{"compound": "tellurium", "space_group": "R-3", "system": "pressure: 0.5 GPa", "method": "DFT-LDA", "atomic volume [Å³/atom]": 31.6, "lab value": "Te (P3121) at ambient pressure: volume 33.99 Å³/atom (diffraction)"}
{"compound": "CS2", "space_group": "Pbcn", "method": "rVV10", "atomic volume [Å³/atom]": 25.3}
{"compound": "TmCuGe", "space_group": "P6_3mc", "method": "SevenNet-l3i5 (machine-learned potential)", "atomic volume [Å³/atom]": 18.3}
{"compound": "PtLi7", "space_group": "Fm-3m", "method": "MACE-MPA-0 (machine-learned potential)", "atomic volume [Å³/atom]": 15.9}